Computed values

compound  symmetry  system  experiment  theory  remark  cell volume per atom [Å3/atom]
hexagonal ordered Si0.5Sn0.5  P63mc  -  -  revTPSS  -  27.1
hexagonal Ru6ZrGe3Si3  P-6m2  -  -  PET-OMat-S (machine-learned potential)  -  15.2
trigonal MoNbS2Se2  P3m1  -  -  rev-vdW-DF2  -  19.9
trigonal GaIn3Te2Se2  P3m1  -  -  PBE+D3(BJ)  -  30.6
tetragonal TiRuSrBaO6  P4/nmm  -  -  MACE-MPA-0 (machine-learned potential)  -  12.9
tetragonal PtGe4  P4/nbm  -  -  GGA-PBEsol  -  17.6
trigonal InAuAsBr  P3m1  -  -  PBE+D3(BJ)  -  30.2
Pd2BC2  I4/mmm  -  -  GGA-PBE  -  11.6
Hg2Sb2Te5  P-3m1  P-3m1 order with 29% unlike pairs  -  GGA-PBEsol  -  29.3
TaWS2Se2  P-6m2  -  -  PBE+D3(BJ)  -  19.3
W2Mo2S3Te5  Pm  -3.6% biaxial strain in the (001) plane  -  rev-vdW-DF2  -  21.3
olivine-type SnMg2S4  -  uniaxially strained by -1.2% along [010]  -  MACE-MPA-0 (machine-learned potential)  -  22.1
GeC  Pm  -  -  GGA-PBE  -  12.7
tetragonal LaLiTe2O8  I-4  -  -  SevenNet-0 (machine-learned potential)  -  14.0
tetragonal Cr2ZnO4  I41/amd  under biaxial strain of +0.75% in the (001) plane  unstrained Cr2ZnO4 (Fd-3m): volume 10.32 Å³/atom (298 K, diffraction)  GGA-PBEsol  -  10.2
CuMnSb  I-4m2  -3% uniaxial strain along [100]  -  GGA-PBEsol  -  17.6
trigonal InCuAg2  P3m1  pressure: 6 GPa  -  GGA-PBEsol  -  16.2
Heusler ZrCu2Al  Fm-3m  -  -  GGA-PBEsol  -  14.7
TiCoIrAl  Pmmm  -  -  GGA-PBE  -  13.6
tetragonal ZrTiSr2O6  P4/mmm  -  -  GGA-PBE  -  13.4
orthorhombic CaCl2  Pnnm  -1% biaxial strain in the (100) plane  unstrained CaCl2 (Pnnm): volume 28.09 Å³/atom (diffraction)  GGA-PBEsol  -  27.3
cubic Cr4MgCoO8  F-43m  -  -  r²SCAN  not the ground state  10.4
tetragonal Pd2CaAs2  I4/mmm  -  -  PET-OMat-S (machine-learned potential)  -  19.5
monoclinic CoK2Se2O6  C2/m  -  -  PBE+U  -  15.6